First-principles data

Crystal, Symmetry, Case, measured, Theory, Remark, Result
rhombohedral Zr3N, R-3c, "neutral B_i center, 32-atom cell, N-rich growth conditions", -, HSE06 hybrid DFT, doubtful: it includes the strain energy of another functional's geometry, defect formation enthalpy ΔH_f -0.71 eV
Al2CaSe4, -, "thin (100)-oriented layer, approximately 7 Å thick, indexed in the ordered unit cell, with S on the outermost Se sites", -, HISS, -, computed E_g (direct) 4.662 eV
delafossite GaAgO2, R-3m, "Br_O center, 1/14 substitution", "undoped GaAgO2 (3-layer polytype, R-3m): band gap 2.5 eV (powder, diffuse reflectance)", HSE06 hybrid DFT, -, computed largest E_g near the Fermi energy 1.517 eV; computed gap between the highest occupied and lowest unoccupied levels 0.000 eV
monoclinic Ga5AlZn2Ti4, Cm, -, -, r2SCAN meta-GGA, -, avg. distance from Al to its 12 NNs 2.784 Å; avg. distance from Ga to its 12 NNs 2.785 Å
orthorhombic Cu4Y, Fmmm, "Zr_Y center, 1/6 substitution", -, DFT (PBEsol), -, substitutional energy 0.29 eV
orthorhombic GaZn2Ir3(0 1 0) slab, Cmmm, 12.7 Å thick film, -, DFT-LDA, -, DOS near E_F (about ±0.2 eV) 0.756 states/eV per atom
monoclinic NiPtTi2Ge2, Pm, "neutral V_Ti center (site 8 of 8), pure-element reservoirs, 48-atom supercell", -, HSE06 hybrid DFT, doubtful: it includes the strain energy of another functional's geometry, defect formation enthalpy ΔH_f 5.30 eV
RhTeBr, C2/m, "sheet, 2 layers", -, HISS+SOC, -, IP 6.24 eV